Within PBEsol, ordered FeS₀.₅Se₀.₅ (#187) (at 4 GPa) is found to have an a-axis lattice constant of 3.339 angstrom, a c-axis lattice parameter of 5.142 angstrom, a ρ of 7.448 g/cc, a mean NN distance of 2.290 angstrom, a d_min(S–first shell) of 2.261 angstrom and a first-shell S bond distance (max.) of 2.261 angstrom.
Within rev-vdW-DF2, AlB₂P₃ (#63) is found to have an a-axis lattice constant of 3.383 angstrom, a unit cell dimension b of 18.40 angstrom, a ρ of 2.227 g/cc, a mean NN distance of 1.932 angstrom, a d_min(Al–first shell) of 2.206 angstrom and a first-shell Al bond distance (max.) of 2.288 angstrom.
Experimentally, TaNi2 (I4/mmm) has a = 3.154, c = 7.905 Å (diffraction). Within PBE, TaNi2 (I4/mmm) is found to have an a-axis lattice constant of 3.173 angstrom, a c-axis lattice parameter of 7.899 angstrom, a ρ of 12.46 g/cc, a mean NN distance of 2.599 angstrom, a d_min(Ni–first shell) of 2.599 angstrom and a first-shell Ni bond distance (max.) of 2.638 angstrom.
Experiment gives SiC (6H, P63mc) a density of 3.21 g/cm³ (calculated from cell, X-ray). SiC (#160) was studied in PBEsol, where its a-axis lattice constant equals 2.860 angstrom, its c-axis lattice parameter equals 35.53 angstrom, its ρ equals 3.174 g/cc, its mean NN distance equals 1.813 angstrom and its minimum pair distance r_min around Si sites equals 1.808 angstrom.